DFT results

Y6BiSe5 (space group C2/m), neutral N interstitial, 36-atom cell, from the pure elements by r2SCAN => ΔEf -1.8 eV
orthorhombic Ga8P7As (space group Fmm2), substitutional indium impurity at the gallium site (In_Ga) (site 4 of 4), 1 of 24 replaced by r2SCAN => a-axis lattice constant 7.779 angstrom, b-axis length 15.54 angstrom, unit-cell parameter c 10.99 angstrom, doped-site bond distance d_avg, averaged over the 4 nearest neighbours 2.513 angstrom, per-atom volume change ΔV/V0 1.098 %
Cd5SSe3Te (space group R3m), (11-20) surface, 4.3 Å film by HSE06 => ionization potential (IP) 6.2 eV
K3In2Br5 (space group I4/mmm), (110) surface, 13.0 Å film by PBEsol => ionization potential (IP) 4.5 eV
monoclinic AlNiPtCo (space group Cm) by r2SCAN => a-axis lattice constant 4.693 angstrom, b-axis length 2.710 angstrom, unit-cell parameter c 8.243 angstrom
USi3 (space group Pm-3m) by r2SCAN => average DOS within approximately ±0.4 eV of the Fermi level 0.728 states/eV per atom
stannite-type CdCu2SiTe4, substitutional scandium impurity at the cadmium site (Sc_Cd), 1 of 4 replaced by HSEsol => computed widest band gap in the vicinity of the Fermi level 0.470 eV, computed occupied-unoccupied gap 0.181 eV, net μ_spin per cell 1 μ_B, largest atomic spin magnetic moment 0.590 μ_B
tetragonal Fe2ErB2 (space group I4/mmm), (100) slab, film thickness 3.6 Å by r2SCAN (remark: doubtful: the cell isn't fully relaxed) => surface formation energy 2.0 J/m2
hexagonal Cu3Ca2Ge (space group P6_3/mmc) by HISS => average DOS within approximately ±0.4 eV of the Fermi level 0.327 states/eV per atom
hexagonal TlBaSb (space group P6_3mc), (10-10) slab, film thickness 12.6 Å by HSE06 => ionization potential (IP) 3.4 eV
monoclinic Nb2Ti2CN3 (space group C2/m), substitutional oxygen impurity at the nitrogen site (O_N) (next to 3 Nb and 3 Ti), x_O = 8.33% by PBEsol => average DOS within approximately ±0.4 eV of the Fermi level 0.366 states/eV per atom
trigonal RhCsSe2 (space group P-3m1) by PBEsol (remark: without LO-TO splitting) => ω_max(Γ) 232 cm-1
orthorhombic Si2GeSn (space group I2_12_12_1), substitutional phosphorus impurity at the silicon site (P_Si) (next to 2 Ge and 2 Si), 1 of 16 replaced by LDA => computed occupied-unoccupied gap 0.000 eV
cubic RhPd3Cr12 (space group Fm-3) by MS1 => volume 12 Å3/atom
PdLi2I6, substitutional potassium impurity at the lithium site (K_Li) in a sheet, 1 of 8 replaced by AM05 => conduction band minimum below the vacuum level 5.4 eV
tetragonal AlGaCo4Ti2 (space group P4/mmm), substitutional tin impurity at the aluminum site (Sn_Al), 1 of 4 replaced by BEEF-vdW => average DOS within approximately ±0.4 eV of the Fermi level 0.499 states/eV per atom, spin polarisation in the vicinity of the Fermi level 54.32 %, net μ_spin per cell 9.002 μ_B, largest atomic spin magnetic moment 0.774 μ_B
tetragonal AlIn2Zr3 (space group P4/mmm) by SevenNet-0 (machine-learned potential) => E_form -0.4 eV per atom
tetragonal WTaN (space group P4/nmm), (100) slab, film thickness 9.2 Å by r2SCAN+SOC => computed VBM–CBM gap 0.0 eV
AgCuTl2Cl6 (space group I4/mmm), (100) surface, 13.7 Å film by PBEsol => work function 6.3 eV
monoclinic RbPO3 (rubidium metaphosphate) (space group P2_1/c) by r2SCAN => volume 17 Å3/atom [lab value: volume 16.50 Å³/atom (diffraction)]
monoclinic MnInF3 (space group C2/m), (100) slab, film thickness 10.8 Å by PBEsol (remark: not the ground state) => magnetic moment 1.0 μB per atom
trigonal Mo5Hf5Ge6 (space group P321), neutral molybdenum-on-hafnium antisite (Mo_Hf) (8-fold site), supercell of 32 atoms by r2SCAN+SOC => average DOS within approximately ±0.4 eV of the Fermi level 0.629 states/eV per atom
cubic Cs2PoAt6 (space group Fm-3m), substitutional tellurium impurity at the polonium site (Te_Po), 1 of 4 replaced by SCAN+rVV10 (remark: doubtful: it includes the strain energy of another functional's geometry) => substitutional energy 0.2 eV
orthorhombic InBa3Se4Br (space group Fmmm), substitutional iodine impurity at the bromine site (I_Br), 1 of 4 replaced by BEEF-vdW => computed widest band gap in the vicinity of the Fermi level 2.296 eV, computed occupied-unoccupied gap 2.296 eV